Simulation summary

| Formula | Symmetry | Case | lab value | Method | Result |
|---|---|---|---|---|---|
| cubic perovskite rubidium niobate | - | - | RbNbO3 (P-1): volume 17.27 Å³/atom (diffraction) | WC | average volume per atom 13.0 Å³ per atom |
| CdZnSe₂ | Cm, No. 8 | -2.4% biaxial strain in the (001) plane | unstrained CdZnSe2 (alloy, F-43m): band gap 2.1 eV (experimental value quoted from Adachi's 2009 compilation) | GLLB-SC | theoretical electronic band gap 1.73 eV |